First-principles data

Task: estimate the r2SCAN result for tetragonal Mg-V-Co compound MgV4Co5 in P4/mmm.
Answer: volume 12.4 Å³ per atom

Q: What does PET-OMAD-S (machine-learned potential) give for ThCr2Si2-type BaPd2As2 in I4/mmm (at p = 3 GPa)?
A: The volume is 19.9 Å³ per atom.

Q: What does PET-OMAD-S (machine-learned potential) give for orthorhombic magnesium copper oxide (MgCu2O3) in Pmmn (uniaxial [100] strain of -0.5%)?
A: The volume is 9.9 Å³ per atom.
Experimentally, unstrained MgCu2O3 (Pmmn) has a volume of 9.94 Å³/atom (diffraction).

Task: estimate the r2SCAN+D3(BJ) result for monoclinic C4HN5 in P2_1/c (at p = 4 GPa).
Answer: volume 10.4 Å³ per atom
Experiment gives C4HN5 (P21/c) at ambient pressure a volume of 12.72 Å³/atom (200 K, diffraction).